crystal & symmetry & case & experimental value & functional & remark & result \\
\hline
trigonal Ba$_2$NF & No. 164 & - & - & r²SCAN & - & atomic volume 22 Å³/atom \\
monoclinic YGaAlN$_3$ & No. 8 & -1.5% axial strain in the [100] direction & - & GGA-PBE & - & ε(0) 13 \\
NaLiMg2F6 & Amm2 & at 2.5 GPa & - & r²SCAN & - & a-axis length 7.195 Å; unit cell dimension b 2.913 Å; lattice constant c 9.463 Å; ρ 3.224 g/cm3; ⟨d$_{NN}$⟩ 1.987 Å; minimum distance from Na to its nearest neighbors 2.217 Å \\
rhombohedral ZrSiCSn & No. 160 & - & - & vdW-DF-C09 & - & electronic DOS in a window of about ±0.2 eV centered on the Fermi energy 0.534 states/eV per atom; mean Fermi speed 3.793 10⁵ m/s \\
Li2PbMgP2O8 & P-3 & +1.6% uniaxial strain along [11-20], other dimensions held & - & GGA-PBE & - & ⟨d$_{NN}$⟩ 1.746 Å; minimum distance from Mg to its nearest neighbors 2.117 Å; d$_{max}$ from Mg to its first coordination shell 2.145 Å \\
La2Y2Sc2O9 & P3m1 & - & - & MACE-MPA-0 (machine-learned potential) & - & lowest Γ-point phonon frequency excluding acoustic modes (imaginary reported as negative) 36.61 cm⁻¹ \\
cubic Li$_5$BiO & No. 216 & - & - & GGA-PBEsol & without LO-TO splitting & highest Γ-point phonon frequency 802 cm⁻¹ \\
cubic EuAu$_3$ & No. 225 & - & - & GGA-PBEsol & - & mean Fermi speed 2.392 10⁵ m/s; maximum spin magnetic moment on a single atom 6.414 Bohr magnetons \\
tetragonal HfSiS & No. 129 & - & - & GGA-PBEsol & - & C$_{44}$ 97.03 GPa; ν$_{VRH}$ 0.224; polycrystalline P-wave velocity 5.849 km s⁻¹; transverse wave speed c$_T$ in a polycrystalline solid 3.490 km s⁻¹; Debye temperature derived from elastic moduli 454.7 K \\
orthorhombic Ta$_2$NbSbO$_{10}$ & No. 38 & - & - & PET-MAD-S 1.6 (machine-learned potential) & without LO-TO splitting & highest Γ-point phonon frequency 1033 cm⁻¹ \\
monoclinic ordered In$_{0.5}$Ga$_{0.5}$As$_{0.5}$P$_{0.5}$ & No. 8 & - & - & GGA-PBE & - & ρ 4.827 g/cm3; ⟨d$_{NN}$⟩ 2.472 Å; a-axis length 13.57 Å; unit cell dimension b 8.224 Å; lattice constant c 9.855 Å; β (conventional cell) 133.4 deg \\
trigonal ordered HgS$_{0.25}$Se$_{0.5}$Te$_{0.25}$ & No. 156 & - & - & SevenNet-0 (machine-learned potential) & - & C$_{44}$ 7.45 GPa; ν$_{VRH}$ 0.408; polycrystalline P-wave velocity 2.596 km s⁻¹; transverse wave speed c$_T$ in a polycrystalline solid 1.022 km s⁻¹; Debye temperature derived from elastic moduli 109.3 K \\
WSSe & - & sheet & - & r²SCAN & doubtful & E$_{vac}$ − E$_{CBM}$ 4.2 eV \\
rhombohedral ordered Sn$_{0.25}$Si$_{0.75}$ & No. 160 & - & - & r²SCAN & - & atomic volume 24 Å³/atom \\
hexagonal CaReH$_9$ & No. 194 & - & - & GGA-PBEsol & - & atomic volume 8 Å³/atom \\
half-Heusler TbNiSb & F-43m & - & volume = 21.11 Å³/atom (diffraction) & GGA-PBEsol & - & atomic volume 21 Å³/atom \\